Calculated properties

r2SCAN gives LiMnPdGe (F-43m) a largest atomic magnetic moment of 4.02 Bohr magnetons, a magnetic polarization J of 0.86 T, a magnitude of the spin polarisation of the Fermi-level density of states of 36 % and an energy advantage of parallel spin alignment over the best alternative arrangement of 63.2 meV per magnetic atom.
r2SCAN gives W2Mn3B5 (Cmcm) a largest atomic magnetic moment of 2.64 Bohr magnetons, a magnetic polarization J of 0.00 T, a magnitude of the spin polarisation of the Fermi-level density of states of 0.0 % and an energy advantage of parallel spin alignment over the best alternative arrangement of -60.5 meV per magnetic atom.
r2SCAN predicts that Mg16TiAl12 (I-43m) (remark: the magnetic order is undecided) has a largest atomic magnetic moment of 0.80 Bohr magnetons, a magnetic polarization J of 0.02 T, a magnitude of the spin polarisation of the Fermi-level density of states of 10 % and an energy advantage of parallel spin alignment over the best alternative arrangement of 6 meV per magnetic atom.
r2SCAN gives KLaTc2O6 (Cmcm) a largest atomic magnetic moment of 1.48 Bohr magnetons, a magnetic polarization J of 0.00 T and an energy advantage of parallel spin alignment over the best alternative arrangement of -343 meV per magnetic atom.
r2SCAN predicts that Tb8CoGa3 (P6_3mc) (remark: 4f moments left out; the magnetic order is undecided) has a largest atomic magnetic moment of 0.66 Bohr magnetons, a magnetic polarization J of 0.00 T and an energy advantage of parallel spin alignment over the best alternative arrangement of -3 meV per magnetic atom.
r2SCAN+rVV10 predicts that Sr4AsS2 (Cmmm) has a largest atomic magnetic moment of 0.04 Bohr magnetons, a magnetic polarization J of 0.05 T and an energy advantage of parallel spin alignment over the best alternative arrangement of 32 meV per magnetic atom.
PBE gives MnFe2Ir2Pt (P4/mmm) a largest atomic magnetic moment of 2.93 Bohr magnetons, a magnetic polarization J of 0.00 T, a magnitude of the spin polarisation of the Fermi-level density of states of 0.0 % and an energy advantage of parallel spin alignment over the best alternative arrangement of -117 meV per magnetic atom.
r2SCAN+rVV10 gives K2CuPdCl6 (Pc) a largest atomic magnetic moment of 0.58 Bohr magnetons, a magnetic polarization J of 0.00 T and an energy advantage of parallel spin alignment over the best alternative arrangement of -1.3 meV per magnetic atom.
Experimentally, FeO (Fm-3m) has an ordered moment of 4.03 μB (for Fe, for the composition Fe₀.₉₉O, at 8 K, by neutron diffraction, on a powder). r2SCAN+U gives FeO (C2/c) a largest atomic magnetic moment of 3.39 Bohr magnetons, a magnetic polarization J of 0.00 T and an energy advantage of parallel spin alignment over the best alternative arrangement of -54 meV per magnetic atom.
r2SCAN predicts that Na5Cr2Nb3O10 (P-6m2) has a largest atomic magnetic moment of 2.41 Bohr magnetons, a magnetic polarization J of 0.00 T and an energy advantage of parallel spin alignment over the best alternative arrangement of -40 meV per magnetic atom.
r2SCANh predicts that TlCrF3 (I4/mcm) has a largest atomic magnetic moment of 3.09 Bohr magnetons, a magnetic polarization J of 0.00 T and an energy advantage of parallel spin alignment over the best alternative arrangement of -7 meV per magnetic atom.
r2SCAN predicts that Ag2CoCrO4 (P-3m1) has a largest atomic magnetic moment of 2.36 Bohr magnetons, a magnetic polarization J of 0.00 T and an energy advantage of parallel spin alignment over the best alternative arrangement of -37 meV per magnetic atom.
r2SCAN predicts that Cs3Fe4(PO4)4 (Pm) (remark: the magnetic order is undecided) has a largest atomic magnetic moment of 3.45 Bohr magnetons, a magnetic polarization J of 0.20 T, a magnitude of the spin polarisation of the Fermi-level density of states of 30 % and an energy advantage of parallel spin alignment over the best alternative arrangement of -2 meV per magnetic atom.
r2SCAN predicts that TaVNi (Cmcm) (remark: the magnetic order is undecided) has a largest atomic magnetic moment of 0.78 Bohr magnetons, a magnetic polarization J of 0.32 T, a magnitude of the spin polarisation of the Fermi-level density of states of 7 % and an energy advantage of parallel spin alignment over the best alternative arrangement of 2 meV per magnetic atom.
r2SCAN gives B2 YIr (Pm-3m) a largest atomic magnetic moment of 0.22 Bohr magnetons, a magnetic polarization J of 0.00 T, a magnitude of the spin polarisation of the Fermi-level density of states of 0.0 % and an energy advantage of parallel spin alignment over the best alternative arrangement of -3 meV per magnetic atom.
r2SCAN gives CsAgF3 (I4/mcm) a largest atomic magnetic moment of 0.42 Bohr magnetons, a magnetic polarization J of 0.00 T and an energy advantage of parallel spin alignment over the best alternative arrangement of -26.2 meV per magnetic atom.
r2SCAN gives SmCoBi (F-43m) (remark: 4f moments left out) a largest atomic magnetic moment of 1.46 Bohr magnetons, a magnetic polarization J of 0.00 T, a magnitude of the spin polarisation of the Fermi-level density of states of 0.0 % and an energy advantage of parallel spin alignment over the best alternative arrangement of -26 meV per magnetic atom.
r2SCAN+rVV10 gives Eu2SeCl2 (P-3m1) a largest atomic magnetic moment of 6.85 Bohr magnetons, a magnetic polarization J of 1.17 T and an energy advantage of parallel spin alignment over the best alternative arrangement of 2 meV per magnetic atom.
r2SCAN+U gives Mn2V5O8 (C2/m) a largest atomic magnetic moment of 3.88 Bohr magnetons, a magnetic polarization J of 0.21 T and an energy advantage of parallel spin alignment over the best alternative arrangement of -199 meV per magnetic atom.
r2SCAN gives NaTi2Se2S (P-3m1) a largest atomic magnetic moment of 0.67 Bohr magnetons, a magnetic polarization J of 0.00 T, a magnitude of the spin polarisation of the Fermi-level density of states of 0.0 % and an energy advantage of parallel spin alignment over the best alternative arrangement of -29.5 meV per magnetic atom.
r2SCAN+rVV10 predicts that Eu2PO3N (P-1) has a largest atomic magnetic moment of 6.71 Bohr magnetons, a magnetic polarization J of 1.70 T and an energy advantage of parallel spin alignment over the best alternative arrangement of 6 meV per magnetic atom.
r2SCAN gives SrEuAs (I4/mmm) a largest atomic magnetic moment of 7.07 Bohr magnetons, a magnetic polarization J of 0.97 T, a magnitude of the spin polarisation of the Fermi-level density of states of 50 % and an energy advantage of parallel spin alignment over the best alternative arrangement of 2 meV per magnetic atom.
r2SCAN+U predicts that Sr2FeSbO6 (I4/m) has a largest atomic magnetic moment of 4.01 Bohr magnetons, a magnetic polarization J of 0.00 T and an energy advantage of parallel spin alignment over the best alternative arrangement of -44 meV per magnetic atom.
r2SCAN gives NaYTc2O6 (R3) a largest atomic magnetic moment of 1.68 Bohr magnetons, a magnetic polarization J of 0.00 T and an energy advantage of parallel spin alignment over the best alternative arrangement of -58 meV per magnetic atom.
r2SCAN+rVV10 predicts that Ca4MnS5 (R-3m) has a largest atomic magnetic moment of 4.45 Bohr magnetons, a magnetic polarization J of 0.00 T and an energy advantage of parallel spin alignment over the best alternative arrangement of -3 meV per magnetic atom.
r2SCAN gives Mn3Os (Cmcm) a largest atomic magnetic moment of 3.51 Bohr magnetons, a magnetic polarization J of 0.76 T and a magnitude of the spin polarisation of the Fermi-level density of states of 42 %.
r2SCAN gives Pb2MgIrO6 (C2/m) a largest atomic magnetic moment of 0.92 Bohr magnetons, a magnetic polarization J of 0.00 T, a magnitude of the spin polarisation of the Fermi-level density of states of 0.0 % and an energy advantage of parallel spin alignment over the best alternative arrangement of -113 meV per magnetic atom.
r2SCAN+U gives NiMn(TeO3)2 (P2_1/c) a largest atomic magnetic moment of 4.22 Bohr magnetons, a magnetic polarization J of 0.00 T and an energy advantage of parallel spin alignment over the best alternative arrangement of -23 meV per magnetic atom.
r2SCAN gives CeMg8Ni (P4/m) a largest atomic magnetic moment of 1.26 Bohr magnetons, a magnetic polarization J of 0.09 T, a magnitude of the spin polarisation of the Fermi-level density of states of 23 % and an energy advantage of parallel spin alignment over the best alternative arrangement of 5 meV per magnetic atom.
PBE predicts that Mn5FeP3 (Ama2) has a largest atomic magnetic moment of 2.77 Bohr magnetons, a magnetic polarization J of 0.39 T, a magnitude of the spin polarisation of the Fermi-level density of states of 17 % and an energy advantage of parallel spin alignment over the best alternative arrangement of -8 meV per magnetic atom.
r2SCAN+U gives Ba3Fe2O7 (Cmce) a largest atomic magnetic moment of 3.38 Bohr magnetons, a magnetic polarization J of 0.55 T and an energy advantage of parallel spin alignment over the best alternative arrangement of 1.2 meV per magnetic atom.
r2SCAN gives Mn3Ni4Cu2Ga3 (Immm) a largest atomic magnetic moment of 3.69 Bohr magnetons, a magnetic polarization J of 1.04 T, a magnitude of the spin polarisation of the Fermi-level density of states of 11 % and an energy advantage of parallel spin alignment over the best alternative arrangement of 35 meV per magnetic atom.